Calculated properties

Compound	Symmetry	Case	Method	Remark	Result	experiment
trigonal Nb4S3Se5	P3m1	under biaxial strain of +1.5% in the (0001) plane	PBE+D3(BJ)	-	lattice constant a 3.428 Å; lattice constant c 23.79 Å; density 5.916 g/cm³; mean distance to the nearest neighbour 2.539 Å; shortest distance from Nb to its first shell of neighbours 2.474 Å; longest distance from Nb to its first shell of neighbours 2.614 Å	-
monoclinic Sc2CoNbO6	C2/m	-	PBE	-	largest spin moment on one atom 1.877 μB	-
orthorhombic CoGe2	Cmce	-	AM05	-	formation energy -0.26 eV per atom	-
tetragonal Fe2Co3Ag3	P4mm	-	PET-OMat-S (machine-learned potential)	without LO-TO splitting	highest zone-center phonon 234 cm⁻¹	-
rhombohedral Sc3GaO6	R3	-	PBEsol	-	electron effective mass 1.75 electron masses	-
rhombohedral NiAgAl2	R3m	-	PBEsol	-	volume 14.5 Å³ per atom	-
rhombohedral Ti4MoN5	R-3m	+1.5% [0001] uniaxial strain	r2SCAN	-	density of states within about 0.2 eV of the Fermi level 0.410 states/eV per atom	-
Sc3In2N5	I4/mmm	-	PBEsol	doubtful: the gap is so narrow that the bands may be inverted	electron effective mass 0.24 electron masses	-
monoclinic Ga2Al2PSb3	Pm	under biaxial strain of +2.25% in the (001) plane	r2SCAN	-	lowest optical phonon at the zone centre (negative if imaginary) 53.16 cm⁻¹	-
wurtzite InSb	-	-	PBE+D3(BJ)	-	bulk modulus 41 GPa	InSb (F-43m): bulk modulus = 46.2 GPa
SnMoO5	P21/m	-	LDA	doubtful: the k-points may have missed a band edge, or a crossing of bands	electron effective mass 2.74 electron masses	-
tetragonal Al2AsSb	P-4m2	+2% biaxial strain in (001), no Poisson relaxation	GW (G0W0 from PBE)	-	calculated smallest direct gap 0.989 eV	-
tetragonal InTe	I4/mcm	-	PBEsol	-	volume 30.4 Å³ per atom	InTe (Fm-3m): volume = 29.22 Å³/atom (diffraction)
B2 CoAl	-	in the unit cell of CoFe	PBEsol	-	mean distance to the nearest neighbour 2.433 Å; mean distance from the Al site to its 8 nearest neighbours 2.433 Å	-
orthorhombic InAl3As4	Amm2	under biaxial strain of -0.5% in the (010) plane	LDA	-	calculated band gap 0.99 eV	-
monoclinic ScNb3	P2/m	-2% [100] uniaxial strain	r2SCAN	-	density of states within about 0.2 eV of the Fermi level 1.229 states/eV per atom	-
orthorhombic Ti2Cl3I3	Amm2	-0.5% [100] uniaxial strain	PBE+D3(BJ)	-	largest spin moment on one atom 0.138 μB; energy relative to the unstrained cell 0.193 meV/atom; uniaxial stress, positive in tension -0.294 GPa	-
monoclinic SnSi3O8	C2/m	-	r2SCAN	-	calculated smallest direct gap 4.286 eV	-
rhombohedral Mn3ISn2N	R3m	-	SevenNet-l3i5 (machine-learned potential)	doubtful: it relaxed to a cell whose proportions differ from the given one's by over 8%	elastic constant C11 82.35 GPa; elastic constant C12 8.49 GPa; elastic constant C13 5.24 GPa; elastic constant C33 30.41 GPa; elastic constant C44 -0.54 GPa	-
monoclinic Sc3BN4	Pm	-	PBEsol	-	formation energy -1.40 eV per atom	-
cubic Ge3C5	P-43m	-	SevenNet-0 (machine-learned potential)	-	volume 10.2 Å³ per atom	-
tetragonal TaO2	I41/amd	-	PBEsol	-	density of states within about 0.2 eV of the Fermi level 0.225 states/eV per atom	-
hexagonal Pd2RuCoGe2	P-6m2	-	SevenNet-l3i5 (machine-learned potential)	-	bulk modulus 211 GPa	-
monoclinic HgMnTe2	Cm	-	r2SCAN	-	calculated band gap 0.62 eV	-
tetragonal K2PdF4	I4/mmm	-	LDA	-	density of states within about 0.2 eV of the Fermi level 0.247 states/eV per atom	-
monoclinic Ti2AlN3	C2/m	-	r2SCAN+SOC	-	density of states within about 0.4 eV of the Fermi level 0.250 states/eV per atom	-
tetragonal BaPbHf2O6	P4/mmm	-	MACE-MPA-0 (machine-learned potential)	-	lowest optical phonon at the zone centre (negative if imaginary) -78.52 cm⁻¹	-
delafossite CuAlO2	R-3m	-	PBE	-	lowest optical phonon at the zone centre (negative if imaginary) 152.1 cm⁻¹	-
hexagonal HfZrWC	P-6m2	-	r2SCAN	-	density 11.81 g/cm³; mean distance to the nearest neighbour 2.412 Å; lattice constant a 3.125 Å; lattice constant c 15.48 Å; mean distance from the Zr site to its 12 nearest neighbours 3.153 Å	-
monoclinic Hg2ZnSe3	C2	-	PBE+D3(BJ)	-	volume 24.3 Å³ per atom	-
InGaSSe	-	sheet, +1.5% biaxial strain in its plane	SevenNet-0 (machine-learned potential)	-	lowest optical phonon at the zone centre (negative if imaginary) 34.66 cm⁻¹	-
orthorhombic LuFe6Ga6	Immm	-	PBE	-	largest spin moment on one atom 1.950 μB	-